crystal & space group & system & functional & result & experiment \\
\hline
CaAlGeH & No. 156 & - & GGA-PBEsol & compression modulus 55 GPa & - \\
Mo2WAl & No. 225 & with the lattice vectors of Ti2WAl & r2SCAN-L & calculated Eg 0.00 eV & - \\
Au3NbSeTe3 & R3m & - & LDA & calculated minimum vertical band gap 1.220 eV & - \\
TaCuGa2 & No. 123 & - & LDA+SOC & average DOS within approximately ±0.2 eV of the Fermi level 0.239 states/eV per atom; mean magnitude of the group velocity on the Fermi surface 7.077 10⁵ m/s & - \\
CaScZn4 & Pmmm & +2% biaxial strain in the (001) plane & TM & average DOS within approximately ±0.2 eV of the Fermi level 0.575 states/eV per atom; elastic strain energy 5.693 meV/atom; mean in-plane stress σ∥ (positive = tensile) 2.858 GPa & - \\
wurtzite-stannite Cu2HgGeS4 & No. 31 & - & LDA & V/N 19.0 Å³/atom & Cu2HgGeS4 (I-42m): volume 19.84 Å³/atom (diffraction) \\
CaPbHf2O6 & Imm2 & - & GGA-PBEsol & formation energy from the elements -3.05 eV atom⁻¹ & - \\
K3Cu3As2 & No. 166 & with the lattice vectors of K3Cu3P2 & B3LYP & calculated Eg 2.49 eV & - \\
Cd2BeS2Te & No. 156 & - & PET-OMAD-S (machine-learned potential) & lowest Γ-point phonon frequency excluding acoustic modes (imaginary reported as negative) 41.05 cm⁻¹ & - \\
Cr3Si-type Nb3Si & - & - & r²SCAN & a-axis length 5.098 Å; calculated density 7.689 g cm⁻³; average nearest-neighbour interatomic distance 2.624 Å; minimum first-shell distance around Si 2.850 Å; longest Si–neighbour distance in the first coordination sphere 2.850 Å & a = 5.091 Å (A15); Nb3Si (Ni3P type): density 7.3 g/cm³ \\
YSc2InN & P4/mmm & +0.75% uniaxial strain along [110] & PET-OMAD-S (machine-learned potential) & elastic strain energy 0.659 meV/atom; uniaxial tensile stress (negative in compression) 1.525 GPa & - \\
Zn2HfO4 & No. 65 & - & HSE & V/N 12.0 Å³/atom & - \\